Relaxed structures from a DFT study of Cl on N's site in BN (P63/mmc)

They can include metastable forms and reference structures, such as a clean host or a free molecule. Learned potentials proposed many of the starting structures, and made any amorphous part.

A periodic cell (B48ClN47), relaxed in r2SCAN+rVV10 with forces of up to 0.17 eV/Å left:
96
Lattice="3.7508 -6.4965 6.5286 -7.5016 0 6.5286 -5.001 -8.662 0" pbc="T T T"
B -3.748 -9.385 1.542
N -6.254 -7.939 1.496
N -3.746 -7.941 1.502
B -5 -7.217 1.504
N -5.002 -5.77 1.499
B -3.749 -5.053 1.53
N -2.504 -1.444 1.544
N 0.001 -1.447 1.533
B -1.251 -0.722 1.52
B -2.495 -7.22 1.571
N -2.495 -5.775 1.554
B -1.242 -5.058 1.631
N -3.753 -3.608 1.555
N -1.248 -3.613 1.584
B -2.5 -2.888 1.555
B 0.004 -2.891 1.601
B -6.203 -7.91 4.548
N -6.228 -9.366 4.59
N -3.771 -9.366 4.637
B -3.797 -7.911 4.599
N -7.474 -7.204 4.62
B -5 -5.826 4.578
N -3.752 -5.076 4.62
B -7.491 -10.093 4.697
B -5 -10.111 4.671
N -2.525 -7.204 4.66
B -7.507 -5.769 4.706
B -2.494 -5.768 4.701
N -6.246 -5.078 4.651
B -3.754 -3.619 4.715
N -2.498 -2.884 4.733
N -5.002 -11.547 4.8
B -2.512 -10.088 4.778
N -8.741 -9.38 4.77
N -1.26 -9.375 4.841
B -8.729 -7.936 4.754
B -1.271 -7.934 4.812
N -1.251 -5.047 4.828
B -6.24 -3.627 4.793
B -1.251 -3.606 4.79
N -4.996 -2.893 4.791
B -4.992 -1.444 4.849
B -3.753 -12.268 4.883
N -2.508 -11.536 4.867
N -0.016 -7.214 4.933
B -0.003 -5.77 4.919
N 1.25 -5.049 4.967
Cl -4.995 -7.227 6.204
B -3.754 -13.712 8.067
N -3.755 -12.266 8.094
B -2.502 -11.544 8.097
N -9.999 -10.108 8.127
B -0.005 -7.218 8.125
N -0.006 -5.773 8.113
N -6.253 -12.271 8.186
B -7.502 -11.55 8.227
B -5.003 -11.543 8.185
N -2.504 -10.101 8.198
B -8.749 -9.384 8.196
B -1.252 -9.382 8.165
N -8.745 -7.94 8.206
N -1.255 -7.939 8.219
B -1.257 -5.054 8.197
N -6.249 -3.614 8.232
B -5 -2.889 8.21
N -7.5 -10.105 8.258
N -5.001 -10.1 8.322
N -7.496 -5.779 8.313
N -2.506 -5.778 8.335
N -3.752 -3.612 8.268
B -6.255 -9.381 8.401
B -3.746 -9.381 8.38
B -7.499 -7.225 8.382
B -2.501 -7.224 8.392
B -6.246 -5.052 8.395
B -3.755 -5.052 8.412
N -6.264 -7.948 8.601
N -3.737 -7.949 8.598
B -5 -7.219 8.633
N -5.002 -5.761 8.607
N -6.233 -13.713 11.393
B -6.249 -12.269 11.411
N -7.502 -11.545 11.444
N -4.999 -11.548 11.379
B -7.507 -10.1 11.444
B -7.49 -14.434 11.467
N -8.745 -13.71 11.501
B -8.755 -12.263 11.452
B -4.999 -10.106 11.452
N -6.253 -9.383 11.497
N -3.739 -9.398 11.451
B -6.26 -7.939 11.509
B -3.743 -7.948 11.499
N -5 -7.221 11.543
N -2.491 -7.22 11.474
B -4.997 -5.773 11.521

A periodic cell (B48ClN47, charge -1, atomic moments summing to 0.5 μB), relaxed in r2SCAN+rVV10 with forces of up to 0.23 eV/Å left:
96
Lattice="3.7508 -6.4965 6.5286 -7.5016 0 6.5286 -5.001 -8.662 0" pbc="T T T"
B -3.746 -9.39 1.518
N -6.255 -7.947 1.476
N -3.743 -7.946 1.473
B -4.999 -7.224 1.503
N -5.001 -5.778 1.52
B -3.749 -5.059 1.547
N 0.004 -1.453 1.508
N -2.506 -1.45 1.528
B -1.25 -0.729 1.501
B -2.492 -7.225 1.557
N -2.493 -5.78 1.552
B -1.24 -5.064 1.642
N -3.753 -3.613 1.562
N -1.246 -3.619 1.587
B -2.499 -2.894 1.553
B 0.006 -2.897 1.603
B -5.953 -8.005 4.448
N -6.195 -9.445 4.529
B -3.989 -8.038 4.461
B -4.987 -10.21 4.624
N -3.758 -9.479 4.553
N -2.645 -7.258 4.602
N -7.324 -7.221 4.566
B -2.509 -10.15 4.749
B -7.453 -10.105 4.677
B -8.615 -7.918 4.72
B -7.438 -5.773 4.689
B -2.544 -5.81 4.702
N -6.255 -4.967 4.723
N -3.725 -4.995 4.715
B -3.724 -3.57 4.744
N -2.468 -2.885 4.734
N -4.993 -11.629 4.81
N -8.693 -9.364 4.751
N -1.271 -9.408 4.801
B -1.355 -7.96 4.768
N -1.27 -5.103 4.817
B -1.252 -3.661 4.795
B -6.245 -3.548 4.802
N -4.977 -2.843 4.812
B -4.958 -1.407 4.846
B -3.742 -12.324 4.908
N -2.493 -11.592 4.89
N -0.06 -7.252 4.909
B -0.02 -5.811 4.915
B -4.996 -5.586 4.995
N 1.248 -5.096 4.997
Cl -5.012 -6.803 6.266
B -3.754 -13.718 8.063
N -3.754 -12.271 8.088
B -2.5 -11.55 8.111
N -9.997 -10.115 8.105
B -0.008 -7.223 8.119
N -0.008 -5.78 8.108
N -6.255 -12.277 8.188
B -7.504 -11.554 8.228
B -5.002 -11.55 8.177
N -7.497 -10.108 8.232
N -2.507 -10.105 8.196
B -8.748 -9.389 8.169
B -1.254 -9.388 8.166
N -8.742 -7.945 8.18
N -1.259 -7.944 8.215
B -1.26 -5.061 8.209
B -4.999 -2.893 8.227
N -5.002 -10.107 8.301
N -7.492 -5.78 8.344
N -6.248 -3.617 8.267
N -3.752 -3.617 8.305
B -6.251 -9.381 8.37
B -3.751 -9.381 8.36
B -7.498 -7.227 8.375
B -2.505 -7.226 8.397
N -2.509 -5.779 8.373
B -6.242 -5.054 8.468
B -3.762 -5.055 8.491
N -6.261 -7.951 8.58
N -3.742 -7.952 8.583
B -5.001 -7.216 8.666
N -5.004 -5.755 8.758
N -4.963 -11.552 11.334
N -6.166 -13.713 11.373
B -6.209 -12.271 11.381
N -7.48 -11.563 11.427
B -7.508 -10.117 11.416
B -4.987 -10.108 11.42
N -3.751 -9.353 11.424
B -7.44 -14.426 11.465
N -8.717 -13.728 11.521
B -8.732 -12.289 11.465
N -6.255 -9.397 11.47
B -6.283 -7.955 11.492
B -3.742 -7.92 11.49
N -5.012 -7.228 11.547
N -2.471 -7.202 11.468
B -4.986 -5.79 11.536

A periodic cell (B48ClN47, charge +1, atomic moments summing to 0.5 μB), relaxed in r2SCAN+rVV10:
96
Lattice="3.7508 -6.4965 6.5286 -7.5016 0 6.5286 -5.001 -8.662 0" pbc="T T T"
B -3.747 -9.387 1.514
N -3.743 -7.942 1.48
B -4.998 -7.219 1.53
B -2.493 -7.218 1.535
N 0.002 -1.446 1.543
N -6.25 -7.94 1.554
N -5.001 -5.774 1.555
N -2.497 -5.775 1.557
B -3.75 -5.052 1.557
B -1.247 -5.054 1.623
N -3.752 -3.608 1.588
N -1.249 -3.611 1.596
B -2.5 -2.887 1.58
B 0.002 -2.889 1.598
N -2.502 -1.443 1.58
B -1.249 -0.722 1.55
B -3.613 -8.015 4.318
N -3.719 -9.413 4.581
N -2.457 -7.226 4.603
B -4.966 -10.128 4.714
B -2.462 -5.79 4.745
N -4.983 -11.557 4.829
B -7.503 -10.125 4.752
B -2.467 -10.13 4.769
N -8.741 -9.39 4.788
N -6.234 -9.405 4.762
N -1.228 -9.394 4.824
B -8.771 -7.951 4.781
B -1.212 -7.953 4.799
N -7.508 -7.218 4.777
B -7.51 -5.767 4.838
N -3.721 -5.053 4.8
N -6.253 -5.039 4.814
B -6.249 -3.58 4.825
B -3.732 -3.594 4.776
B -1.23 -3.618 4.827
N -4.986 -2.889 4.817
N -2.482 -2.894 4.764
B -4.994 -1.444 4.843
B -3.731 -12.282 4.885
N -2.481 -11.561 4.88
B -6.378 -8.027 4.92
N 0.019 -7.225 4.933
B 0.021 -5.783 4.916
N -1.232 -5.061 4.854
B -4.988 -5.615 4.956
N 1.264 -5.057 4.951
Cl -5.046 -7.2 5.945
B -3.751 -13.714 8.109
N -3.751 -12.269 8.137
B -2.5 -11.547 8.132
N -9.998 -10.109 8.083
B -8.748 -9.386 8.139
N -8.745 -7.942 8.142
B -0.003 -7.218 8.14
N -0.002 -5.774 8.138
N -6.252 -12.271 8.166
B -7.501 -11.551 8.184
B -5.001 -11.548 8.18
N -7.499 -10.106 8.196
N -2.503 -10.103 8.201
B -1.251 -9.383 8.17
N -1.255 -7.94 8.199
B -1.252 -5.054 8.181
N -6.25 -3.612 8.198
N -3.751 -3.612 8.213
B -4.999 -2.888 8.169
N -5.002 -10.104 8.273
B -6.254 -9.386 8.33
B -3.75 -9.384 8.324
B -7.503 -7.221 8.311
B -2.5 -7.22 8.325
N -7.499 -5.777 8.265
N -2.504 -5.776 8.276
B -3.751 -5.05 8.341
B -6.251 -5.05 8.335
N -6.259 -7.945 8.477
N -3.749 -7.942 8.467
B -5.003 -7.219 8.545
N -5.002 -5.769 8.483
B -7.496 -14.442 11.441
N -6.245 -13.72 11.379
B -8.734 -12.282 11.449
B -6.245 -12.277 11.412
N -7.486 -11.556 11.439
N -4.99 -11.552 11.407
B -7.482 -10.114 11.436
B -4.991 -10.105 11.45
N -3.741 -9.381 11.433
N -2.486 -7.222 11.441
N -8.74 -13.721 11.482
N -6.235 -9.39 11.484
B -6.234 -7.946 11.498
B -3.739 -7.937 11.472
N -4.986 -7.222 11.516
B -4.988 -5.779 11.501
